DFT results

| formula | symmetry | system | method | remark | result | experiment |
|---|---|---|---|---|---|---|
| CaB6 | No. 221 | neutral point defect B_i, B-rich case, periodic cell with 56 atoms | SCAN | doubtful: it includes the strain energy of another functional's geometry | E_form 3.68 eV | - |
| InScYN3 | No. 107 | point defect C_N (next to 4 In, 1 Sc and 1 Y), site fraction 1/15 | HSEsol | - | calculated HOMO-LUMO energy gap ΔEHL 0.660 eV; M_tot per cell 1 μB; maximum local spin moment 0.550 μB | - |
| AlGaInAs3 | - | (11-20)-oriented slab, ca. 8 Å thick, in the ordered crystal's own setting | r2SCAN+D4 | - | conduction band minimum below the vacuum level 3.97 eV | - |
| SrPbF4 | R-3m | (11-20) surface, 4.2 Å film | HSE06@PBE | - | calculated bandgap energy 6.56 eV | - |
| TaAs | No. 109 | - | PBE | doubtful: it includes the strain energy of another functional's geometry | heat of formation -0.52 eV per atom | - |
| B2 CsCl | - | neutral point defect Va_Cl, 32 atoms per supercell | PBEsol | - | calculated largest Eg near the Fermi energy 4.152 eV; calculated HOMO-LUMO energy gap ΔEHL 0.404 eV | undoped CsCl (Pm-3m): band gap = 8.3 eV |
| Al2InP2As | No. 44 | - | PBEsol | doubtful | hole eff. mass (directional harmonic avg.) 0.526 m0 | - |
| Li3PSeS3 | Cm | - | SevenNet-0+D3(BJ) (machine-learned potential) | - | GH 5.96 GPa; E_Hill 16.71 GPa; ω_max(Γ) of the simulation cell 464.7 cm^-1; ΔE_mix vs. I-42m Li3PS4 and I-42m Li3PSe4 2.481 meV/atom; Poisson's ratio (Hill) 0.403; polycrystalline longitudinal sound velocity 3.866 km s⁻¹ | - |
| TiPN3 | No. 38 | neutral point defect Va_N (next to 1 P), 30-atom host supercell, chemical potentials taken from the elemental phases | PBEsol | doubtful | E_form 1.85 eV | - |
| NiPtGeSi (110) | No. 99 | thickness t = 4.8 Å | PET-OMat-S (machine-learned potential) | - | E_surf 0.66 J m-2 | - |
| GaInSeTe | No. 156 | nanosheet, 3 layers thick | LDA | doubtful | conduction band minimum below the vacuum level 4.59 eV | - |
| HfSnSSe3 | P3m1 | neutral Hf vacancy, 24-atom cell, from the pure elements | r2SCAN+D3(BJ) | - | E_form 8.05 eV | - |
| MoSeTe | No. 164 | neutral point defect Va_Te, 24-atom host supercell, chemical potentials taken from the elemental phases | LDA | doubtful: it includes the strain energy of another functional's geometry | E_form 2.71 eV | - |
| MoWN (110) | No. 109 | thickness t = 4.5 Å | LDA | - | N(E) within ~0.2 eV of EF 0.979 states/eV per atom | - |
| rock-salt HfN | No. 225 | neutral point defect N_i, 32 atoms per supercell | PBE | - | maximum host-atom displacement 0.329 angstrom | - |
| TiCrC2 | R-3m | (11-20) surface, 5.9 Å film | optB86b-vdW | doubtful | N(E) within ~0.2 eV of EF 0.586 states/eV per atom | - |